Formula	Symmetry	System	Method	Theoretical E_gap [eV]	measured
AgGaSeS	Cc	-	HSE	1.78	AgGaSeS (alloy, I-42d): band gap = 2.33 eV (nanostructure, UV-vis absorption edge extrapolation)
ScRuB2	Pnma	-	r²SCAN	0.00	-
Ga3O3(AsO4)	R3m	-	TASK	4.54	-
ordered Zr0.5Ti0.5Se2	P2/m	-	r²SCAN+rVV10	0.00	-
half-Heusler LiMgBi	F-43m	-	r²SCAN+rVV10	1.08	band gap = 0.4 eV (antifluorite type)
ZrSi2O6	C2/c	-	DD-RSH-CAM with spin-orbit coupling	9.17	-
CsRbSn2O3	R-3m	-	HSE06+D3	1.60	-
Na2U2O7	C2/m	-	HSE	3.63	-
zinc-blende GaP	F-43m	start: r²SCAN	GW (G₀W₀@r²SCAN)	2.40	band gap = 2.25 eV (zincblende, 300 K)
BaSr26O27	Fm-3m	-	r²SCAN0	5.73	-
AgZn2AlS4	I-42m	-	HSE	3.09	-
Li2Cd2W2O9	P-3c1	-	HSEsol	3.87	-